Computed values

Ca₂SrTe₂Se in C2/m, no. 12 / mBEEF (remark: doubtful) / effective mass of electrons: 0.40 m_e
Hf₄CN₃ in P3̄m1, no. 164, on the lattice of Nb4CN3 / DFT-LDA / DOS within ~0.2 eV of EF: 0.276 states/eV per atom
SnSi₂ in P2/m, no. 10 / PET-MAD-S 1.6 (machine-learned potential) / mean atomic volume: 24.6 A^3/atom
GaKGe in P6₃/mmc, no. 194 / BEEF-vdW (remark: doubtful: the smearing may have much effect on the result; without LO-TO splitting) / highest-frequency Γ mode without LO–TO splitting: 215 cm^-1
zinc-blende beryllium sulphide in F4̄3m, no. 216, +2% uniaxial strain along [001] / GGA-PBEsol / lowest zone-centre optic mode frequency (negative when imaginary): 570.3 cm^-1
BN in Fmm2, at 1.5 GPa / GW (G0W0 from HSE06) / calculated Eg^dir: 6.866 eV [measured: BN (hexagonal (h-BN), P63/mmc): smallest direct gap 6.4 eV (film, 300 K, photocurrent spectroscopy)]
GdGa3O6 in R3, -1.2% uniaxial strain along [0001] / HSE / mean atomic volume: 10.6 A^3/atom
AlCo₂Si₂ in P3̄m1, no. 164, +1.5% biaxial strain in the (10-10) plane / GGA-PBEsol / mean atomic volume: 12.3 A^3/atom
indium niobate (InNbO₄) in P2₁2₁2, no. 18 / r²SCAN / crystallographic density Dx: 6.190 g/cc / average nearest-neighbor distance ⟨dNN⟩: 2.002 angstrom / lattice parameter a: 4.812 angstrom / lattice parameter b: 5.168 angstrom / c lattice constant: 5.861 angstrom / average of the 6 shortest interatomic distances from the In site: 2.184 angstrom
stannite SnCdAg₂Se₄, +3% biaxial strain in the (110) plane / GGA-PBEsol / lowest zone-centre optic mode frequency (negative when imaginary): 30.94 cm^-1
FrRb2Ag3As2 in R-3m, on the lattice of FrRb2Ag3Sb2 / B1WC / calculated Eg^dir: 2.200 eV
NiRhW₂ in Pmm2, no. 25 / optB86b-vdW / formation enthalpy: -0.06 eV per atom
orthorhombic iron(II) disulfide, at 4 GPa / r²SCAN / elastic Debye temperature θD: 741.8 K [measured: FeS2 (Pa-3) at ambient pressure: Debye temperature 645 K (from Debye-type fit to thermal expansion)]
Pb2Ge3C in Cm, on the lattice of Sn2Ge3C / PET-OMAD-S (machine-learned potential) / lowest zone-centre optic mode frequency (negative when imaginary): 30.85 cm^-1
SiGe in Fmmm, no. 69, -1.5% biaxial strain in the (001) plane, other dimensions held / r²SCAN / E_strain: 6.445 meV per atom / mean in-plane stress σ∥ (positive = tensile): -3.015 GPa
NbHfK₂O₆ in Fm3̄m, no. 225 / PET-OMAD-S (machine-learned potential) / modulus of rigidity (Hill average): 88.86 GPa / Hill-averaged Young's modulus: 224.9 GPa / single-crystal elastic constant C11: 358.4 GPa / single-crystal elastic constant C12: 60.84 GPa / single-crystal elastic constant C44: 62.09 GPa / Poisson's ratio (Voigt–Reuss–Hill average): 0.266